DFT results

According to WC, monoclinic Ga2O3 has an atomic volume of 10.7 Å³ per atom. In the lab, it shows a volume of 10.44 Å³/atom (273 K, diffraction).